{"formula": "Te2Br2Cl2", "sg": "P1", "xc": "r²SCAN+rVV10", "shear modulus [GPa]": 8, "Young's modulus [GPa]": 20}
{"formula": "CuNi3O6", "sg": "Cmmm", "case": "double counting: following, bands: pbesol, kelvin: 600", "xc": "PBEsol+DMFT at 600 K with no U on the anions", "magnetic ions' share of the states at the poorer edge of the gap by DMFT, taken as 0 if there is no gap or a wide band sets it [%]": 0.00}
{"formula": "SrV2O5", "sg": "Pmmn", "xc": "r²SCAN+U+rVV10", "net moment [μB/atom]": 0.00}
{"formula": "RbOF", "sg": "I4mm", "xc": "r²SCAN", "volume [Å³/atom]": 19.2}
{"formula": "CoCO3", "sg": "R-3c", "measured": "volume = 9.37 Å³/atom (diffraction)", "xc": "r²SCAN", "volume [Å³/atom]": 9.2}
{"formula": "ordered Cd0.8Zn0.2O", "sg": "R3m", "measured": "Cd0.8Zn0.2O (alloy, Fm-3m): optical gap = 2.52 eV (film, Optical gap)", "xc": "HSE", "computed band gap [eV]": 1.10}
{"formula": "wurtzite GaN", "measured": "band gap = 3.42 eV (wurtzite)", "xc": "HSE", "computed band gap [eV]": 3.20}
{"formula": "S2Br2", "sg": "Aea2", "xc": "DD-r²SCANH with spin-orbit coupling", "computed band gap [eV]": 3.66}
{"formula": "YSb3Se6", "sg": "P21/m", "xc": "HSE", "computed least direct gap [eV]": 1.07}
{"formula": "BaMnSe3", "sg": "C2/c", "xc": "r²SCAN+rVV10", "bulk modulus [GPa]": 44}
{"formula": "NaLi2Bi", "sg": "Fm-3m", "xc": "r²SCAN", "net moment [μB/atom]": 0.00}
{"formula": "PdAs2", "sg": "Pa-3", "xc": "r²SCAN+rVV10", "energy of formation [eV/atom]": -0.37}